r2SCAN gives monoclinic V$_{2}$MgO$_{6}$ [C2/m, #12] a mean atomic volume of 13 A^3/atom. Experimentally, it has a volume of 11.28 Å³/atom (diffraction).